BaSrZrTiO6 [F-43m] | PBE+U (remark: doubtful: the cell and its end members may not have kept one structure) | mixing energy relative to Ba2ZrTiO6 and Sr2ZrTiO6 in the Fm-3m structure 4.432 meV per atom
MgGeP2 (magnesium germanium phosphide) [I-42d] | r2SCAN meta-GGA | volume 22 Å3/atom
RuNiGeSi(001) surface [P21], t_film = 4.6 Å | DFT (PBEsol) | average nearest-neighbor distance 2.342 Å | height difference between the highest and lowest nuclei in the film 3.609 Å | minimum interatomic distance 2.310 Å
MoPI [P63mc], sheet, 2 layers | LDA (VWN) | near-Fermi-level density of states (DOS, window half-width ≈ 0.2 eV) 0.483 states/eV per atom
MoGeSi(110) surface [I4mm], t_film = 9.3 Å | DFT (PBEsol) | near-Fermi-level density of states (DOS, window half-width ≈ 0.2 eV) 0.585 states/eV per atom
L1₁-ordered PtCu, Ag_Cu defect, 12.5% Ag substitution | DFT (PBEsol) | near-Fermi-level density of states (DOS, window half-width ≈ 0.4 eV) 0.493 states/eV per atom
ScInAlGaO6 [R3] | MACE-MPA-0 (machine-learned potential) | bulk modulus 183 GPa
γ-titanium aluminide(110) surface [P4/mmm], t_film = 12.0 Å | WC | near-Fermi-level density of states (DOS, window half-width ≈ 0.2 eV) 0.945 states/eV per atom
δ-gallium selenide, two-dimensional structure, 3-layer stack | HSE06@PBE | calculated energy band gap 1.9 eV [expt.: GaSe (P63mc): band gap 3.0 eV (film, 2 layers, 77 K, scanning tunnelling spectroscopy)]
cubic cesium manganese fluoride, Al_Mn defect, 1 of 6 replaced | DFT (PBEsol) (remark: doubtful: the moment doesn't fit the electron count, so bands are partly filled on this k-mesh) | total spin magnetic moment of the cell 4.414 μB | maximum atom-resolved spin moment 4.065 μB
Al2SeS [R3m], two-dimensional structure, 2-layer stack | DFT-LDA | calculated smallest direct gap 2.439 eV
InGa3Se2S2 [P3m1], neutral In-on-Ga antisite (next to 1 In and 3 S), 32-atom cell | PBE+D3(BJ) | avg. 1NN radial relaxation around the defect (+ outward, − inward) 0.128 Å | largest displacement magnitude among host-lattice atoms 0.188 Å